Simulation summary

We ran PBEsol on TaNbN2 (P-3m1, trigonal) (12% unlike-species pairs, P-3m1 ordering) and found that its energy of formation is -1.32 eV per atom.
We ran PBEsol on Na2WO4 (Fd-3m) and found that its energy of formation is -2.17 eV per atom. In the lab, it shows a formation enthalpy of -369 kcal/mol (298 K).
When CuAlCr2Se6 (R3) is calculated with PBEsol, the energy of formation is -0.45 eV per atom.
We ran MACE-MPA-0 (machine-learned potential) on Sn2GeSiO8 (Pmmm, orthorhombic) and found that its energy of formation is -1.89 eV per atom.
We ran optB88-vdW on Pb2ZnSeTe2 (P3m1, trigonal) (remark: doubtful: it includes the strain energy of another functional's geometry) and found that its energy of formation is -0.39 eV per atom.
When spinel CdCr2Se4 (Fd-3m, cubic) is calculated with PBEsol, the energy of formation is -0.50 eV per atom.
We ran r2SCAN on MoCr3O8 (Cmmm, orthorhombic) (remark: doubtful: it includes the strain energy of another functional's geometry) and found that its energy of formation is -2.25 eV per atom.
We ran r2SCAN on NiRu2 (P-3m1, trigonal) and found that its energy of formation is 0.18 eV per atom.
When CdZnS2 (Ima2, orthorhombic) is calculated with PBE, the energy of formation is -0.72 eV per atom.
When Mo2SSe2Te (Pm, monoclinic) is calculated with r²SCAN+D3(BJ), the energy of formation is -0.69 eV per atom.
When Cd2SeTe (P-3m1, trigonal) is calculated with PBE+D3(BJ) (remark: doubtful: it includes the strain energy of another functional's geometry), the energy of formation is -0.37 eV per atom.
We ran PBEsol on NaCl-type AlP and found that its energy of formation is -0.37 eV per atom. Measurements on AlP (zincblende, F-43m) find a formation enthalpy of -164.4 kJ/mol (298.15 K).
We ran PBE on PbCaTi2O6 (I-42m) and found that its energy of formation is -2.71 eV per atom.
When ScCoH2 (Pmmm) is calculated with PET-OMat-S (machine-learned potential), the energy of formation is -0.22 eV per atom.
When K6CTe (P-6m2) is calculated with PBEsol, the energy of formation is 0.30 eV per atom.
When Ag2Cu7Sn2Sb (P3m1, trigonal) is calculated with SevenNet-l3i5 (machine-learned potential), the energy of formation is 0.07 eV per atom.
When Cu3Sc2AlO6 (C2/m) is calculated with PBE, the energy of formation is -2.25 eV per atom.
We ran PBE on Re2S2SeTe (P3m1, trigonal) (remark: doubtful: it includes the strain energy of another functional's geometry) and found that its energy of formation is -0.08 eV per atom.
We ran vdW-DF-C09 on HfTiGe2 (Cmmm, orthorhombic) and found that its energy of formation is -0.52 eV per atom.
We ran PBE+U on BaMnSe2O7 (Ama2, orthorhombic) and found that its energy of formation is -1.79 eV per atom.
We ran PBE+D3(BJ) on Mg2Zn2OF6 (Pmmn) (remark: doubtful: it includes the strain energy of another functional's geometry) and found that its energy of formation is -2.73 eV per atom.
When TiPt (R-3m) is calculated with r2SCAN (remark: doubtful: it includes the strain energy of another functional's geometry), the energy of formation is -0.61 eV per atom.
When Ti4MoC5 (R-3m, rhombohedral) is calculated with PET-MAD-S 1.6 (machine-learned potential), the energy of formation is -0.86 eV per atom.
When AlP5N6 (P-6m2, hexagonal) is calculated with PBE+D3(BJ), the energy of formation is 0.32 eV per atom.
We ran LDA on In3B5N8 (P3m1, trigonal) and found that its energy of formation is -0.03 eV per atom.
When As2Se3 (P21/c, monoclinic) is calculated with PBE+D3, the energy of formation is -0.10 eV per atom. Experiment gives As2Se3 (P21/c) a formation enthalpy of -86.11 kJ/mol (powder, 298.15 K, fluorine combustion calorimetry).
We ran PBE on GaAlN2 (Cm, monoclinic) and found that its energy of formation is -0.90 eV per atom.
When B3PAsSb (Imm2, orthorhombic) is calculated with MACE-MPA-0 (machine-learned potential), the energy of formation is 0.07 eV per atom.
When Li2GeWSe6 (R3, rhombohedral) is calculated with PET-OMat-S (machine-learned potential), the energy of formation is -0.45 eV per atom.
When HfTi2NbN4 (P2/m, monoclinic) is calculated with r2SCAN (remark: doubtful: it includes the strain energy of another functional's geometry), the energy of formation is -1.72 eV per atom.
When Zr2Ti3N5 (Immm, orthorhombic) is calculated with PBEsol, the energy of formation is -1.91 eV per atom.
When CdHfO3 (R3c, rhombohedral) is calculated with PBE, the energy of formation is -2.57 eV per atom.